Simulation summary

| compound | space group | system | functional | result | lab value |
|---|---|---|---|---|---|
| SrCrO4 | I4_1/a, tetragonal | - | MACE-MPA-0 (machine-learned potential) | incompressibility 66 GPa | - |
| SrRhGe3 | I4mm, tetragonal | neutral point defect Ge_Rh, 25-atom supercell, referenced to the pure elements | LAK | E_form 2.0 eV | - |
| Cd2P3I | C2/c, monoclinic | point defect Te_I, 1/6 substitution | DFT (r2SCAN) | calculated widest gap in the density of states around EF 1.361 eV; calculated gap between the highest occupied and lowest unoccupied levels 0.000 eV | undoped Cd2P3I (C2/c): band gap = 1.74 eV (powder) |
| Mo3N2 | R-3m, rhombohedral | - | DFT (PBEsol) | elastic stiffness constant C33 698.2 GPa; elastic stiffness constant C44 143.4 GPa; isotropic Poisson ratio (VRH) 0.300; longitudinal wave velocity of the polycrystalline aggregate 7.671 km/s; polycrystalline shear wave velocity 4.101 km/s; θD^el 613.0 K | - |